Simulation summary

Calculations on C15 Zn₂Zr (-3% uniaxial strain along [001], other dimensions held) with DFT (PBEsol) yield a density of states within about 0.2 eV of the Fermi energy of 1.194 states/eV per atom, a polarization-averaged intraband plasma energy of 3.883 eV, an in-plane Drude plasma frequency of 3.887 eV, an unscreened plasma frequency along c of 3.874 eV, a bulk resistivity × MFP, directional mean of 9.603 10⁻¹⁶ Ω m² and an ab-plane ρ × λ of 9.464 10⁻¹⁶ Ω m².
With HSE06@PBE, we obtain for trigonal La₂O₂Se (space group No. 164) (+0.75% uniaxial strain along [0001]) a theoretical electronic band gap of 3.46 eV.
With DFT (PBEsol), we obtain for magnesite (MgCO₃) (space group No. 167) (+1.6% biaxial strain in the (10-10) plane) (remark: without LO-TO splitting) a highest-frequency Γ mode without LO–TO splitting of 1440 1/cm. When unstrained MgCO3 (R-3c) is measured, the highest zone-centre phonon is 1446 cm⁻¹ (single crystal, Raman).
Calculations on rhombohedral NbKO₃ with WC (remark: doubtful) yield an orientationally averaged effective hole mass (harmonic average) of 1.680 m₀.
Calculations on SrPd2P2 (space group Fmmm) with PET-OMAD-S (machine-learned potential) yield a volume of 17.2 Å³ per atom. Measurements on SrPd2P2 (I4/mmm) find a volume of 17.48 Å³/atom (diffraction).
With PET-OMAD-S (machine-learned potential), we obtain for rhombohedral TiMgS₃ (space group No. 148) a C44 of 32.01 GPa, a Poisson's ratio (Hill) of 0.321, a polycrystalline P-wave velocity of 6.291 km/s, a polycrystalline transverse sound velocity of 3.230 km/s and a Debye characteristic temperature from elastic data of 405.9 K.
Calculations on cubic PtZrGe (space group No. 216) (-1% uniaxial strain along [110]) with PBEsol on HSE06 bands + spin-orbit coupling yield a directionally averaged electron mobility at 300 K of 63.93 cm²/(V s), a μ_e along the stress axis at 300 K of 59.99 cm²/(V s), a mean electron mobility transverse to the applied stress at 300 K of 65.90 cm²/(V s), a directionally averaged hole mobility at 300 K of 247.3 cm²/(V s), a hole mobility parallel to the applied stress at 300 K of 381.4 cm²/(V s) and a mean hole mobility transverse to the applied stress at 300 K of 180.3 cm²/(V s).
With PET-OMat-S (machine-learned potential), we obtain for trigonal AlBP₂ (space group No. 156) (-1% biaxial strain in the (11-20) plane) an elastic strain energy of 2.756 meV per atom and an average in-plane normal stress (+ tensile, − compressive) of -2.737 GPa.
Calculations on tetragonal CuZr (space group No. 129) with DFT (r2SCAN) yield a volume of 17.3 Å³ per atom.
Calculations on tetragonal InBN₂ (space group No. 115) (-1% biaxial strain in the (110) plane) with mBJ yield a theoretical electronic band gap of 1.69 eV.
With DFT (r2SCAN), we obtain for trigonal GaSrSiH (space group No. 156) a volume of 18.9 Å³ per atom. As measured, GaSrSiH (P3m1) has a volume of 19.00 Å³/atom (diffraction).
Calculations on B2 CsI with DFT-LDA yield an electron effective mass of 0.47 m₀. Measurements on CsI (Pm-3m) find an electron mass of 0.96 m_e (CsCl type, polaron mass).
Calculations on hexagonal Nb₂CN (space group No. 187) (on the lattice of Zr2CN) with DFT (PBEsol) yield a 300 K lattice-scattering resistivity in the basal plane of 66.72 μΩ-cm, a 300 K lattice-scattering resistivity along c of 56.33 μΩ-cm, a λ_ep of 0.863 and a 300 K electron mean free path of 2.292 nm.
Calculations on cubic SnPb₂Li (space group No. 225) with rev-vdW-DF2 yield a theoretical electronic band gap of 0.00 eV.
Calculations on tetragonal AlNaSi (space group No. 129) with DFT (r2SCAN) yield a volume of 20.6 Å³ per atom. Experimentally, it has a volume of 21.03 Å³/atom (diffraction).
Calculations on IrCu (space group P4/mmm) with DFT (PBE) yield a wavenumber of the lowest-lying optical phonon at the Brillouin zone centre (negative if imaginary) of 155.3 1/cm.